DFT results

r²SCAN gives trigonal Al2Co2Lu (P-3m1) a calculated E_gap of 0.00 eV.
HSE gives AgI2 (R-3m) a calculated E_gap of 1.06 eV.
an optimally tuned hybrid with spin-orbit coupling predicts that orthorhombic Au2LiCl3 (C2221) has a calculated E_gap of 4.63 eV.
HSE gives Ga2SnS4 (P3m1) a calculated E_gap of 1.47 eV.
r2SCAN+U predicts that CdCrF5 (C2/c) has a calculated E_gap of 3.34 eV.
In the lab, Ag2K2GeSe4 (orthorhombic) shows a band gap of 2.0 eV. HSE gives orthorhombic Ag2K2GeSe4 (Fddd) a calculated E_gap of 2.03 eV.
r2SCAN+U predicts that monoclinic Mn2KO4 (P21) has a calculated E_gap of 1.46 eV.
When AlSb (F-43m) is measured, the band gap is 1.62 eV (cubic, 298 K). HSE gives AlSb (F-43m) a calculated E_gap of 1.78 eV.
Experiment gives CrCeB4 (Pbam) a band gap of 0 eV (metallic, no gap). r²SCAN gives orthorhombic CrCeB4 (Pbam) a calculated E_gap of 0.00 eV.
r2SCAN+U predicts that MnSO4 (I-4) has a calculated E_gap of 4.82 eV.
LAK predicts that trigonal Na3Rb2CsP2 (P3m1) has a calculated E_gap of 0.41 eV.
Experimentally, Fe2O3 (hematite, R-3c) has a band gap of 2.1 eV (n-type). r2SCAN+U gives Fe2O3 (C2/m) a calculated E_gap of 1.77 eV.
HSE gives SrPbO2 (Cc) a calculated E_gap of 2.37 eV.
DD-RSH-CAM gives tetragonal BeLiPO4 (I-4) a calculated E_gap of 11.43 eV.
r2SCANh predicts that rhombohedral Li7N2Cl (R3m) has a calculated E_gap of 2.70 eV.
HSE gives monoclinic Bi2NBr2F (Pm) a calculated E_gap of 2.44 eV.